Calculated properties

At the SevenNet-0 (machine-learned potential) level, CeCoNiAs2 in P4/nmm shows a V/N of 16.4 A^3/atom. According to MACE-MPA-0 (machine-learned potential), MnMg2PN4 in Fmm2 has a V/N of 11.4 A^3/atom. At the rev-vdW-DF2 level, TiSnZr2Te8 in C2/m (-1.5% (001) biaxial strain) shows a V/N of 30.7 A^3/atom. According to GGA-PBEsol, Ni4PtPd2Mn in P4/mmm has a V/N of 12.4 A^3/atom. According to r²SCAN, InCo8Zr3 in P3m1 (ferromagnetically ordered) has a V/N of 13.9 A^3/atom. According to optB86b-vdW, CaLaAuGa in F-43m has a V/N of 25.1 A^3/atom. At the GGA-PBEsol level, W4Ta3 in R3m shows a V/N of 16.4 A^3/atom. At the r²SCAN level, InCdCsP2 in C2/m shows a V/N of 31.0 A^3/atom. According to SevenNet-0 (machine-learned potential), CuPtCo5 in I4mm has a V/N of 11.8 A^3/atom. At the r2SCAN+rVV10 level, Sn5MgO6 in P4mm (at 3 GPa) shows a V/N of 15.9 A^3/atom. According to PET-OMAD-S (machine-learned potential), PdHf2As4 in P-4m2 has a V/N of 18.3 A^3/atom. At the PET-OMAD-S (machine-learned potential) level, GaIn5As2Sb4 in Pm (uniaxially strained by +1% along [010]) (remark: doubtful: this method may have relaxed the cell to another structure than the given one) shows a V/N of 25.1 A^3/atom. At the HSE level, AgNiMg2 in Fm-3m shows a V/N of 16.1 A^3/atom. At the PET-OMat-S+D3(BJ) (machine-learned potential) level, TaAgI6 in C2/m shows a V/N of 35.9 A^3/atom. At the r2SCAN+rVV10 level, WZrSe2Te2 in P-3m1 shows a V/N of 25.1 A^3/atom. According to sX-LDA, Tl2TeCl4I2 in I4/m has a V/N of 30.8 A^3/atom. At the GGA-PBEsol level, ZnCu2SiSSe3 in P1 shows a V/N of 20.0 A^3/atom. According to rev-vdW-DF2, Ti2HfSe6 in P-31m (ordering with P-31m symmetry, 33% of pairs unlike) has a V/N of 22.5 A^3/atom. At the GGA-PBEsol level, Ti6In2O in P-3m1 (started as C2/m) shows a V/N of 15.7 A^3/atom. At the LAK level, Pt3NiSi8 in Pm-3m (+2.4% (110) biaxial strain) shows a V/N of 15.7 A^3/atom. At the PET-OMAD-S (machine-learned potential) level, Ti3TaSi4C8 in R3m (at 6 GPa) shows a V/N of 11.4 A^3/atom. In experiments on Y2Si2O7 (C2/m), the volume is 12.91 Å³/atom (100 K, diffraction). According to MACE-MPA-0 (machine-learned potential), beta-Y2Si2O7 in C2/m has a V/N of 13.5 A^3/atom. At the GGA-PBEsol level, hemusite (MoSnCu6S8) shows a V/N of 19.2 A^3/atom. According to PET-OMAD-S (machine-learned potential), NiPdAuZn3 in I4/mmm (-0.75% biaxial strain in the (110) plane) has a V/N of 13.4 A^3/atom.